When Mg3InGaO6 in R3m is calculated with PBE, the calculated bandgap energy is 2.23 eV.

When LiCu3Al4O8 in C2 (-1.5% biaxial strain in the (010) plane) is calculated with PBEsol, the electron effective mass is 0.63 m0.

When Ba2MnCoO6 in P4/mmm is calculated with PBE, the mean atomic volume is 12.4 Å³ per atom.

We ran HSE06@PBE on C3Si in R3m and found that its calculated min. direct gap is 4.219 eV.

When GaAlSb2 in R3m is calculated with PBE+D3(BJ), the calculated bandgap energy is 0.34 eV.

When TiNbN2 in I41/amd is calculated with MACE-MPA-0 (machine-learned potential), the mean atomic volume is 10.2 Å³ per atom.

We ran rev-vdW-DF2 on 2H-WSe2 and found that its frequency of the lowest Γ-point optical mode (negative values denote imaginary frequencies) is 22.33 1/cm.

We ran PET-MAD-S 1.6+D3(BJ) (machine-learned potential) on GaAlN2 in P4/mmm and found that its mean atomic volume is 8.7 Å³ per atom.

When TiCr3O6 in R3 is calculated with r²SCAN (remark: doubtful), the electronic density of states near the Fermi level (within about 0.2 eV) is 0.321 states/eV per atom, the spin polarization ratio near the Fermi energy is -98.98 % and the maximum site-projected spin moment is 2.926 μB.

We ran LDA on Sn4Hf3GeN8 in Pm (+0.5% biaxial strain in the (100) plane) and found that its mean atomic volume is 15.6 Å³ per atom.

We ran r2SCAN+SOC on ThCoGa4 in Cmcm (-1.5% uniaxial strain along [001]) and found that its mean atomic volume is 17.5 Å³ per atom.

When Cs2SnGeI6 in P4/mmm is calculated with PET-MAD-S 1.6 (machine-learned potential) (remark: without LO-TO splitting), the highest optical phonon frequency at Γ is 122 1/cm.

We ran PBE on Heusler Ni2MnSb in Fm-3m and found that its magnetic moment per atom is 0.96 μB per atom. When Ni2MnSb (Fm-3m) is measured, the saturation moment per atom is 0.825 μB.

When alpha-Si3N4 (-1.6% biaxial strain in the (0001) plane) is calculated with PBEsol, the mean atomic volume is 10.3 Å³ per atom. Measurements on unstrained Si3N4 (P31c) find a volume of 10.49 Å³/atom (diffraction).

We ran PBEsol on Fe3GaBi in R-3m (-0.8% biaxial strain in the (0001) plane) and found that its magnetic moment per atom is 1.24 μB per atom.

We ran PBEsol on KO in P-62m and found that its lattice constant a is 6.994 angstrom, its c-axis lattice parameter is 5.029 angstrom, its mass per unit volume is 2.576 g/cm^3 and its mean distance to the closest neighbouring atom is 2.074 angstrom. When KO (Cmce) is measured, the density is 2.4 g/cm³.

We ran PET-OMAD-S (machine-learned potential) on Re3Sb2S3 in P-62m and found that its formation energy from the elements is 0.25 eV/atom.

When NbMn2Al in Fm-3m (spins alternating (111) planes) is calculated with PBE, the mean atomic volume is 13.3 Å³ per atom.

We ran PBE on brookite TiO2 (-3% biaxial strain in the (001) plane) and found that its calculated min. direct gap is 2.317 eV. In the lab, unstrained TiO2 (brookite, Pbca) shows a band gap of 3.2 eV (approximate).

We ran PBEsol on ScInGaN3 in P3m1 and found that its formation energy from the elements is -0.67 eV/atom.

We ran r²SCAN on Ba4CaSn5O15 in P4/mmm and found that its electron effective mass is 0.21 m0.

We ran LDA on In4Sb2STe8 in C2/m (remark: doubtful) and found that its electronic density of states near the Fermi level (within about 0.4 eV) is 0.187 states/eV per atom.

When Zn2TeS in P4/mmm is calculated with PBE, the electronic density of states near the Fermi level (within about 0.2 eV) is 0.310 states/eV per atom and the average Fermi velocity is 5.282 10⁵ m/s.

We ran revTPSS on Al3AsSb2 in P3m1 (-2% biaxial strain in the (10-10) plane) and found that its reciprocal of the direction-averaged inverse hole effective mass is 0.214 m0, its total energy per atom referenced to zero strain is 8.123 meV per atom and its mean in-plane stress (negative in compression) is -2.398 GPa.

We ran WC on InGa2AlAs4 in Cm and found that its calculated bandgap energy is 0.21 eV.

When NbTaSi2 in P4/mmm is calculated with PBEsol, the bulk modulus B is 167 GPa.

When In2GaAlAs4 in Pmm2 (-0.8% biaxial strain in the (100) plane) is calculated with PBE+D4, the mean atomic volume is 25.2 Å³ per atom.

We ran MACE-MPA-0 (machine-learned potential) on BaPtCd in P-6m2 and found that its bulk modulus B is 46 GPa.

When h-BN (+2% uniaxial strain along [11-20]) is calculated with GFN1-xTB (tight binding), the calculated min. direct gap is 3.292 eV. As measured, BN (hexagonal (h-BN), P63/mmc) has a smallest direct gap of 6.4 eV (film, 300 K, photocurrent spectroscopy).

When Y2O3 in P42/mcm is calculated with revTPSS (remark: doubtful: it includes the strain energy of another functional's geometry), the formation energy from the elements is -3.29 eV/atom. In experiments on Y2O3 (C-type, Ia-3), the formation enthalpy is -1905 kJ/mol.

We ran HSE06@PBE on GeSi2O6 in C2 (+1% uniaxial strain along [010]) and found that its calculated min. direct gap is 6.684 eV.

We ran PBEsol on B3 AlP (+0.8% uniaxial strain along [110]) and found that its frequency of the lowest Γ-point optical mode (negative values denote imaginary frequencies) is 432.2 1/cm, its orientationally averaged electronic relative permittivity εr,∞ is 8.343 and its isotropically averaged refractive index n(λ → ∞) is 2.888. When unstrained AlP (sphalerite, F-43m) is measured, the electronic permittivity is 7.5 (derived from refractive index measurements). When unstrained AlP (zincblende, F-43m) is measured, the refractive index is 3 (298 K).